First-principles data

Formula & Space group & Functional & Volume [Å³/atom] & measured \\
\hline
alpha-cristobalite SiO2 & P41212 & MACE-MPA-0 (machine-learned potential) & 15.5 & volume 14.11 Å³/atom (10 K, diffraction) \\
3C-SiC & F-43m, No. 216 & LDA & 10.1 & volume 10.35 Å³/atom (diffraction) \\
NbZrHfAlO8 & I-4, No. 82 & PBEsol & 10.4 & - \\
Li2SeO4 & P2_1/c, No. 14 & SevenNet-0 (machine-learned potential) & 13.7 & Li2SeO4 (R-3): volume 12.41 Å³/atom (diffraction) \\